We ran DFT (LDA) on Fe6ZnGe (P4/mmm) (ε_biax = -0.8% in the (001) plane) and found that its magnetic moment is 1.68 Bohr magnetons per atom.
When ordered CuGa0.5Al1.5 (P-4m2) is calculated with DFT-PBEsol, the bulk resistivity at room temperature is 4.6 μΩ-cm.
When NiSiP (F-43m) is calculated with DFT-r2SCAN, the DOS within ~0.2 eV of EF is 0.507 states/eV per atom and the Fermi-surface average of vF is 5.890 10⁵ m/s.
We ran DFT-PBEsol on MgCd2SeSTe (Cm) (ε_biax = +2% in the (001) plane) (remark: without LO-TO splitting) and found that its highest Γ-point phonon frequency is 319 cm-1.
When CdTe (ε_[110] = -1.6%, uniaxial) is calculated with DFT-PBEsol, the energy difference ΔE with respect to the unstrained lattice is 1.232 meV atom⁻¹ and the stress along the uniaxial loading direction (positive for tension) is -0.645 GPa.
We ran DFT-r2SCAN on Y3ScC2 (R-3m) and found that its mean atomic volume is 21.8 Å^3/atom.
When YSc3Cu4 (P4/mmm) is calculated with SevenNet-0 (machine-learned potential), the lowest zone-center optical phonon frequency (negative if imaginary) is 53.09 cm-1.
When CoPbF6 (R-3) is calculated with DFT-PBEsol, the DOS within ~0.2 eV of EF is 0.761 states/eV per atom, the spin polarization around the Fermi energy is -81.52 %, the VRH shear modulus G is 16.60 GPa, the Hill-averaged Young's modulus is 31.18 GPa, the elastic stiffness constant C11 is 27.68 GPa and the elastic stiffness constant C12 is -13.27 GPa.
We ran DFT-PBEsol on ScInAlN3 (P3m1) (ε_[1-100] = -1.5%, uniaxial) and found that its calculated Eg (direct) is 2.083 eV.
When PtCoNi2Si2 (P4mm) (lattice fixed to that of PtPdNi2Si2) is calculated with optB88-vdW, the DOS within ~0.2 eV of EF is 0.602 states/eV per atom, the spin polarization around the Fermi energy is -32.75 % and the largest atomic spin magnetic moment is 0.339 μ_B.
We ran DFT-HSE06 on KF2 (I4/mmm) (remark: doubtful: the average over energy may be far from the value at the Fermi level itself, and can even change the other way) and found that its DOS within ~0.4 eV of EF is 0.824 states/eV per atom.
We ran PET-OMAD-S+D3(BJ) (machine-learned potential) on YHBrI (P63mc) (ε_[0001] = -2%, uniaxial) and found that its lowest zone-center optical phonon frequency (negative if imaginary) is 25.13 cm-1.
When AlPSSe3 (P1) is calculated with PBEsol+D3, the heat of formation is -0.44 eV atom⁻¹.
We ran LAK on KHBr2 (I4/mcm) and found that its heat of formation is -1.27 eV atom⁻¹.
When L12 TiAl3 (Pm-3m) (ε_biax = +1% in the (001) plane) is calculated with DFT-HSE06, the calculated bandgap is 0.00 eV. Experimentally, unstrained TiAl3 (phase not stated) has a band gap of 0 eV (metallic, no gap).
We ran DFT-PBEsol on chalcostibite CuSbS2 (ε_[100] = +3.6%, uniaxial) and found that its mean atomic volume is 20.4 Å^3/atom. Experimentally, unstrained CuSbS2 (Pnma) has a volume of 20.70 Å³/atom (diffraction).